Simulation summary

Task: estimate the revPBE result for L11 NiCu (R-3m).
Answer: Fermi velocity averaged over the Fermi surface 3.574 10⁵ m/s

Q: What does LDA give for Janus PtSSe (P3m1, No. 156)?
A: The Fermi velocity averaged over the Fermi surface is 4.204 10⁵ m/s.

Q: What does PBEsol give for delafossite PdCoO2 (remark: doubtful)?
A: The Fermi velocity averaged over the Fermi surface is 4.995 10⁵ m/s.

Q: What does WC give for hcp cobalt metal (P63/mmc, No. 194) (remark: doubtful)?
A: The Fermi velocity averaged over the Fermi surface is 3.467 10⁵ m/s.

Task: estimate the optB86b-vdW result for ZrN (zirconium(III) nitride) (P63/mmc, No. 194) (remark: doubtful).
Answer: Fermi velocity averaged over the Fermi surface 4.789 10⁵ m/s

Task: estimate the PBE result for ZrMoP2 (P-6m2, No. 187).
Answer: Fermi velocity averaged over the Fermi surface 2.700 10⁵ m/s

Q: What does PBEsol give for CrFeCoZn (F-43m, No. 216)?
A: The Fermi velocity averaged over the Fermi surface is 1.202 10⁵ m/s, the DOS spin polarization near E_F is 41.30 % and the maximum site-projected spin moment is 2.609 μ_B.

As measured, TiCo2Sn (Fm-3m) has an ordered moment of 1.03 μB (for Co, Moment per Co).
Q: What does PBE give for Heusler TiCo2Sn?
A: The Fermi velocity averaged over the Fermi surface is 3.302 10⁵ m/s and the maximum site-projected spin moment is 1.052 μ_B.